{"formula": "tetragonal AgGaGeSe₄", "sg": "I-4, No. 82", "xc": "PET-OMat-S (machine-learned potential)", "bulk modulus [GPa]": 30}
{"formula": "monoclinic Ga₂In₂Se₃Te", "sg": "Cm, No. 8", "case": "+1% (100) biaxial strain", "xc": "r2SCAN+D3(BJ)", "energy relative to the unstrained cell [meV/atom]": 1.697, "mean in-plane stress, positive in tension [GPa]": 0.932}
{"formula": "tetragonal In₂PbSn", "sg": "I-4m2, No. 119", "case": "+1% uniaxial deformation along [010]", "xc": "LDA", "remark": "doubtful", "mean Fermi velocity [10⁵ m/s]": 10.09}
{"formula": "hexagonal manganese monoxide", "sg": "P6₃mc, No. 186", "case": "lattice fixed to that of CdO", "expt.": "unstrained MnO (Fm-3m): highest zone-centre phonon = 267 cm⁻¹ (295 K, infrared reflectivity)", "xc": "PBEsol", "remark": "without LO-TO splitting", "highest zone-center phonon [cm-1]": 349}